DFT results

Within GGA-PBE, cubic Hg₅Ca in F4̄3m is found to have a volume of 26.9 Å³ per atom. Within LDA, cubic Cu₃Mg₃As₄ in P4̄3m is found to have a volume of 19.3 Å³ per atom. Within GGA-PBEsol, HfFeGe in P-62m (-1% biaxial strain in the (10-10) plane) is found to have an average DOS within approximately ±0.2 eV of the Fermi level of 0.558 states/eV per atom, a strain energy Es of 2.932 meV atom⁻¹ and a mean in-plane stress σ∥ (positive = tensile) of -3.217 GPa. monoclinic Y₂InGaN₄ in P2/m was studied in r²SCAN, where its calculated lowest direct bandgap equals 2.268 eV. Within GGA-PBE, hexagonal CuBa₂Te₃ in P6̄ (at 8 GPa) (remark: doubtful) is found to have a total density of states (TDOS) at EF of 0.225 states/eV per atom. Within HSE06@PBE, HfGeO4 in P-4m2 is found to have a calculated lowest direct bandgap of 2.403 eV. Within r²SCAN, tetragonal ordered Hf₀.₅Ti₀.₅C in P4/mmm is found to have an average DOS within approximately ±0.2 eV of the Fermi level of 0.123 states/eV per atom. rhombohedral HgIr₄Mn₂Ge in R3̄m (+3% biaxial strain in the (0001) plane) was studied in r²SCAN, where its magnetization M equals 1.06 μB per atom. Within PBE0, trigonal AgK₂Br₃ in P3̄m1 (on the lattice of K2AgCl3) is found to have a calculated lowest direct bandgap of 4.441 eV. Within GGA-PBE, Cs2CuInI6 in Fm-3m is found to have a mass density of 4.893 g/cc, a mean NN distance of 3.142 angstrom, a cell length a of 11.78 angstrom and an avg. NN distance at the In site (6 neighbors) of 3.027 angstrom. monoclinic GeHf₂N₄ in P2₁/m was studied in MACE-MPA-0 (machine-learned potential), where its volume equals 14.7 Å³ per atom. Within PET-OMAD-S (machine-learned potential), hexagonal ordered Sc₀.₅Al₀.₅N in P6̄m2 is found to have a volume of 11.6 Å³ per atom. Within MS2, rhombohedral AlMg in R3̄m is found to have a volume of 19.2 Å³ per atom. Within WC, orthorhombic NbTi₂HfSi₈ in Amm2 is found to have an average DOS within approximately ±0.4 eV of the Fermi level of 0.338 states/eV per atom. rhombohedral rubidium hexafluoroarsenate in R3̄ (at 3 GPa) was studied in GW (G₀W₀@PBE), where its calculated band gap equals 9.83 eV. Within GGA-PBE, hexagonal vanadium nitride in P6₃/mmc (+1% biaxial strain in the (0001) plane) is found to have a volume of 8.8 Å³ per atom. Experiment gives unstrained VN (Fm-3m) a volume of 8.79 Å³/atom (diffraction).